DFT results

With MACE-MPA-0 (machine-learned potential), we obtain for HfBa₂Se₄ (No. 139) a volume of 32 Å³ per atom.

Calculations on ordered LiSn₀.₅Ge₀.₅S₂ (No. 8) (under biaxial strain of -1.5% in the (100) plane) with DFT (PBEsol) yield a volume of 20 Å³ per atom.

Calculations on SnO2 (Fd-3m) with DFT (PBEsol) yield a volume of 15 Å³ per atom. Experiment gives SnO2 (P42/mnm) a volume of 11.92 Å³/atom (diffraction).

Calculations on CO₂-I (8 GPa) with SevenNet-l3i5+D3(BJ) (machine-learned potential) yield a volume of 10 Å³ per atom. Measurements on CO2 (Pa-3) at ambient pressure find a volume of 14.82 Å³/atom (150 K, diffraction).